First-principles data

| Crystal | Space group | observed | Theory | Atomic volume [Å^3/atom] |
|---|---|---|---|---|
| K2LaBiO4 | P2/m | - | r²SCAN | 17.9 |
| Rb5Nb2S4Br9 | Immm | - | r²SCAN+rVV10 | 30.6 |
| Cl2OTa | C2/m, #12 | - | r²SCAN+rVV10 | 19.9 |
| V5P6O24Te | P1 | - | r²SCAN+U | 12.2 |
| Ge2Sc | Cmcm, #63 | - | r²SCAN | 18.4 |
| Cs2FeH6Li | P-3m1, #164 | - | r²SCAN | 15.9 |
| Ag3Zn2Al2 | P-1 | - | r²SCAN | 15.9 |
| Hf6Zn7 | R-3m, #166 | - | r²SCAN | 17.3 |
| Tl2Ba2Ca3Cu4O12 | I4/mmm | - | r²SCAN+U | 13.8 |
| LaZn2GaAl | Imm2 | - | r²SCAN | 19.6 |
| Ra2Mg3H10 | C2/m | - | r²SCAN | 13.4 |
| MoNi12Sn3 | P4/mmm, #123 | - | r²SCAN | 12.3 |
| Zr3TaPd12 | P4/mmm | - | r²SCAN | 15.8 |
| CaGe2O6Zn | C2/c, #15 | volume 12.01 Å³/atom (298 K, diffraction) | r²SCAN | 13.3 |
| NpS6Sr2U | P2_1/c, #14 | - | r²SCAN+rVV10 | 26.1 |
| AlCLi2O7P | P2_1/m, #11 | - | r²SCAN | 10.5 |
| Rh3Pd2B2 | C2/m | - | r²SCAN | 12.1 |
| C8H12Ag2FeN4O2S2 | P2_1/c, #14 | - | r²SCAN+rVV10 | 11.5 |
| CaF4Ge | Amm2, #38 | - | r²SCAN | 14.1 |
| CuNi4Pt4 | I4/mmm, #139 | - | r²SCAN | 13.1 |
| AgBaSe3Y | P2_1/m, #11 | AgBaSe3Y (Cmcm): volume 26.36 Å³/atom (diffraction) | r²SCAN+rVV10 | 27.6 |
| MnO3Sn | R-3c, #167 | MnO3Sn (R-3): volume 12.02 Å³/atom (diffraction) | r²SCAN+U | 11.8 |
| Y2RhPt | Fm-3m | - | r²SCAN | 20.5 |
| Mg2Ni3O8 | P6_3mc, #186 | - | r²SCAN+U | 9.7 |